| formula | space group | case | theory | remark | result | expt. |
|---|---|---|---|---|---|---|
| Rb3PtIn | No. 187 | - | DFT (r2SCAN) | - | volume 53 Å³/atom | - |
| Rh13Ag3In14 | No. 164 | - | DFT (r2SCAN) | - | volume 17 Å³/atom | - |
| TaNbB4 | P6/mmm | - | DFT (r2SCAN) | - | bulk modulus 306 GPa | - |
| Be7SiN6 | Pmm2 | - | DFT (r2SCAN) | - | density 2.92 g/cm³; energy above competing phases 51 meV/atom; cohesive energy 5.50 eV/atom | - |
| AlIr5V6O24 | No. 12 | - | r2SCAN+U | - | density 6.42 g/cm³; energy above competing phases 60 meV/atom | - |
| Au3AsS3 | No. 164 | - | hybrid DFT (HSE06) | - | calculated band gap 1.9 eV | - |
| gallium(II) oxide | No. 84 | temperature: 300 | Boltzmann equation in PET-MAD, on a structure that the potential relaxed and DFT didn't | - | mean lattice thermal conductivity at 300 K by the Boltzmann equation in a learned potential 20.86 W/(m K); lattice thermal conductivity in its best direction at 300 K by the Boltzmann equation in a learned potential 36.48 W/(m K); lattice thermal conductivity in its worst direction at 300 K by the Boltzmann equation in a learned potential 13.05 W/(m K); ratio of the best direction's lattice thermal conductivity to the worst's at 300 K by the Boltzmann equation in a learned potential 2.79; mean lattice thermal conductivity with one isotope of each element at 300 K by the Boltzmann equation in a learned potential 21.28 W/(m K); mean width of the phonons, as a share of their frequency, at 300 K by the Boltzmann equation in a learned potential 0.80 % | - |
| magnesium silicon nitride | No. 33 | - | hybrid DFT (HSE06) | - | calculated band gap 5.4 eV | MgSiN2 (wurtzite-type superstructure, orthorhombic, Pna21): band gap = 5.6 eV (powder, X-ray absorption and emission spectroscopy) |
| CaCoH3(110) surface | No. 221 | - | DFT (r2SCAN) | may be polar | surface energy 1.4 J/m2 | - |
| NaLiMnTe2 | No. 156 | - | r2SCAN+rVV10 | - | formation energy -0.9 eV/atom | - |
| SrAs2(11-1) surface | No. 14 | - | r2SCAN+rVV10 | - | surface energy 0.7 J/m2 | - |
| BeB23As23Te | No. 156 | - | hybrid DFT (HSE06) | - | calculated band gap 1.5 eV | - |
| nitrogen(III) fluoride(2-1-11) surface | No. 147 | - | r2SCAN+rVV10 | - | surface energy 0.1 J/m2 | - |
| ErScZr2Ru4 | P4/mmm | (100) surface | DFT (r2SCAN) | - | surface energy 2.2 J/m2 | - |
| Cs2TiSnMo2As2O16 | No. 2 | temperature: 300 | Boltzmann equation in PET-MAD, on a structure that the potential relaxed and DFT didn't | - | share of the lattice thermal conductivity that is tunnelling between modes at 300 K by the Boltzmann equation in a learned potential 45.38 %; share of the heat-carrying phonons' scattering that is by four-phonon collisions at 300 K by the Boltzmann equation in a learned potential 19.6 %; free path beyond which half of the heat is carried at 300 K by the Boltzmann equation in a learned potential 1.7 nm; lattice thermal conductivity along a at 300 K by the Boltzmann equation in a learned potential 0.96 W/(m K); lattice thermal conductivity along b at 300 K by the Boltzmann equation in a learned potential 1.00 W/(m K); lattice thermal conductivity along c at 300 K by the Boltzmann equation in a learned potential 0.38 W/(m K) | - |
| V2WO6 | Pbcn | - | r2SCAN+U with independent particles and r2SCAN+U's gap, where absorption reaches 1 per μm | 0.40 eV above the gap | photon energy at which absorption reaches 1 per μm 0.71 eV | - |
| HfOCl2 | No. 71 | - | r2SCAN+rVV10 | - | shear modulus 32 GPa; Young's modulus 77 GPa | - |
| TiTc2Sb | Fm-3m | spin-orbit: if heavy | Ziman's formula (on r2SCAN's electron-phonon coupling, with PBEsol's spin-orbit correction) | - | rise of the phonon-limited resistivity with temperature at 300 K in r2SCAN, with any correction for spin-orbit coupling 0.376 % per K | - |
| BiSiSe2 | R-3m | - | r2SCAN+rVV10 | - | spin polarisation of the current, negative for the minority spin 0.00 %; root-mean-square Fermi velocity 8.33 10⁵ m/s; lowest plasma frequency of any direction 4.23 eV; resistivity times mean free path 18.2 10⁻¹⁶ Ω m²; resistivity times mean free path, along the best axis 16.1 10⁻¹⁶ Ω m²; resistivity times mean free path, along the worst axis 24.5 10⁻¹⁶ Ω m² | - |
| Ti5Fe16Al4Si3 | Immm | - | DFT (r2SCAN) | - | volume 11 Å³/atom | - |
| V4C7S8 | No. 147 | - | DFT (r2SCAN) | - | formation energy -0.6 eV/atom | - |
| Cs3Ge | P1 | - | DFT (r2SCAN) | - | density 2.33 g/cm³; energy above competing phases 30 meV/atom; cohesive energy 1.61 eV/atom; states at Fermi level 0.69 per eV per atom | - |
| InSnBi(0001) surface | No. 194 | - | r2SCAN+rVV10 | - | work function 4.2 eV | - |
| Ag2Ge2Sb2Se5S | No. 7 | - | DFT (r2SCAN) | - | bulk modulus 27 GPa | - |
| SrNiH3 | P63/mmc | - | DFT (r2SCAN) | - | shear modulus 39 GPa; Young's modulus 96 GPa | - |
| Zr3CdO | Pm-3m | (111) surface | DFT (r2SCAN) | - | surface energy 1.5 J/m2 | - |
| MgVS2 | No. 166 | temperature: 300, mass of: Mg, mass: 50.9 | Boltzmann equation in r2SCAN+rVV10, with Mg's mass set to 50.9 | without scattering by spins | mean lattice thermal conductivity at 300 K by the Boltzmann equation in r2SCAN, with one element's mass changed 9.57 W/(m K); lattice thermal conductivity in its best direction at 300 K by the Boltzmann equation in r2SCAN, with one element's mass changed 10.16 W/(m K); lattice thermal conductivity in its worst direction at 300 K by the Boltzmann equation in r2SCAN, with one element's mass changed 9.27 W/(m K); ratio of the best direction's lattice thermal conductivity to the worst's at 300 K by the Boltzmann equation in r2SCAN, with one element's mass changed 1.10; mean lattice thermal conductivity with one isotope of each element at 300 K by the Boltzmann equation in r2SCAN, with one element's mass changed 9.81 W/(m K); lattice thermal conductivity along a at 300 K by the Boltzmann equation in r2SCAN, with one element's mass changed 9.27 W/(m K) | - |
| BeInAsTe(11-23) surface | No. 160 | - | r2SCAN+rVV10 | may be polar | surface energy 0.8 J/m2 | - |
| CaGe(BF4)Cl3 | No. 148 | gap: G0W0 | the Bethe-Salpeter equation (on r2SCAN's bands) | - | binding energy of the lowest singlet exciton by the Bethe-Salpeter equation 1.659 eV; height of the first bright exciton above the lowest singlet 0.000 meV; separation of the lowest singlet from the first that isn't dark 0.000 meV; total oscillator strength of the first bright exciton 2.35 per nm³; best-polarised oscillator strength of the first bright exciton 3.5 per nm³; height of the lowest singlet exciton above the lowest triplet 1058.3 meV | - |
| linzhiite (iron disilicide) | - | (110) slab | DFT (r2SCAN) | - | surface energy 1.8 J/m2 | - |
| BaSr2Ti2GeO9 | No. 123 | - | r2SCAN+rVV10 | - | magnetic moment 0.0 μB/atom | - |
| Y5Zn2Bi | I4/mcm | - | DFT (r2SCAN) | - | spin polarisation of the current, negative for the minority spin 8 %; lowest plasma frequency of any direction 1.67 eV; highest plasma frequency of any direction 1.90 eV; resistivity times mean free path 39.8 10⁻¹⁶ Ω m²; resistivity times mean free path, along the best axis 35.7 10⁻¹⁶ Ω m²; resistivity times mean free path, along the worst axis 42.2 10⁻¹⁶ Ω m² | - |